Simulation summary

| formula | symmetry | case | method | remark | theoretical band gap [eV] | experiment |
|---|---|---|---|---|---|---|
| orthorhombic B1 In2 Sb3 | Imm2 | +2.4% uniaxial strain along [001], other dimensions held | r²SCAN | - | 0.0 | - |
| CoNi3GeSi3 | Pm | +6.75% shear strain between [100] and [010] | GGA-PBE | - | 0.0 | - |
| trigonal Al4 S1 Se3 | P3m1 | on the lattice of Ga4Se3S | PBE+rVV10L | - | 0.9 | - |
| zinc metasilicate ilmenite | - | - | GGA-PBEsol | - | 3.5 | - |
| monoclinic Ga5 In1 N6 | Cm | +3% uniaxial strain along [001] | HSE06@PBE | - | 2.1 | - |
| monoclinic Ru2 Ta1 Ti1 | P2/m | on the lattice of TiTaAl2 | r2SCAN+rVV10 | - | 0.0 | - |
| trigonal Ge1 O8 Si2 Zr1 | P3 | at 8 GPa | r²SCAN | - | 5.3 | - |
| 2H-molybdenum ditelluride | P63/mmc | +1.5% uniaxial strain along [11-20] | HSE | - | 1.1 | unstrained MoTe2 (P63/mmc): band gap 1.0 eV (single crystal, resistivity versus temperature) |
| rhombohedral Cl9 Ga5 | R-3c | at 6 GPa | DFT-LDA | - | 1.9 | - |
| BaAg2TiSe4 | I222 | +2% biaxial strain in the (001) plane | GGA-PBEsol | doubtful: the gap is so narrow that the bands may be crossed or inverted | 0.1 | - |
| Nb1 Te4 W1 | - | two-dimensional crystal, +1% uniaxial strain along a shortest lattice vector | revPBE | - | 0.0 | - |
| naquite (iron monosilicide) | - | +2% biaxial strain in the (111) plane, other dimensions held | PBE0 | - | 2.3 | unstrained FeSi (P213): band gap 0.06 eV (electrical transport) |
| tetragonal Ba2 O6 Sc1 Ta1 | P4/mmm | - | HSE | - | 2.4 | Ba2 O6 Sc1 Ta1 (Fm-3m): band gap 4.66 eV (powder, diffuse reflectance) |
| rhombohedral Mg1 Sb2 Zr1 | R-3m | on the lattice of MgZrBi2 | rSCAN | - | 0.0 | - |
| CdSiF6 | P4/mmm | - | r²SCAN | - | 0.0 | - |
| trigonal Hf1 O4 Sn1 | P-3m1 | at 2 GPa | HSE06@PBE | - | 4.1 | - |